Computed values

orthorhombic TlNbS3 (Pnma) by MACE-MPA-0 (machine-learned potential) (remark: doubtful: it relaxed to a cell whose proportions differ from the given one's by over 8%) -> formation energy -0.75 eV per atom
monoclinic V3Mn3Sn2 (Pm) by DFT (r2SCAN) (remark: doubtful) -> net magnetic moment 0.84 μB per atom
cubic Ca2TiReO6 (Fm-3m) by DFT (PBEsol) -> density of states within about 0.2 eV of the Fermi level 0.391 states/eV per atom
monoclinic Ni3Cu3Sn2 (Pm), +4.5% [010]/[001] shear strain by AM05 -> density of states within about 0.2 eV of the Fermi level 0.480 states/eV per atom
tetragonal SnGe7 (I-42m) by DFT (PBE) -> volume 25.4 Å³ per atom
hexagonal CdSnSe2 (P-6m2), at p = 3 GPa by rVV10 -> density of states within about 0.2 eV of the Fermi level 0.417 states/eV per atom
monoclinic SnSi5Ge6 (Cm), +1% strain along the [010] axis, no transverse cell relaxation by DFT (PBEsol) -> mean electron effective mass 0.28 electron masses
hexagonal stannic oxide (SnO2) (P6_3/mmc) by DFT (PBEsol) (remark: doubtful) -> hole mass (harmonic mean over directions) 3.424 m_e
trigonal TaVN2 (P3m1) by DFT (PBE) -> volume 11.9 Å³ per atom
monoclinic Sc2Ti2O7 (C2/m), +1.5% strain along the [100] axis, no transverse cell relaxation by DFT (PBEsol) -> static dielectric constant 16.4
tetragonal perovskite potassium niobium oxide by optB88-vdW -> volume 13.2 Å³ per atom [expt.: volume 12.98 Å³/atom (diffraction)]
monoclinic MgZnO2 (Cm), -1.2% uniaxial deformation along [010] by SevenNet-0 (machine-learned potential) -> volume 12.3 Å³ per atom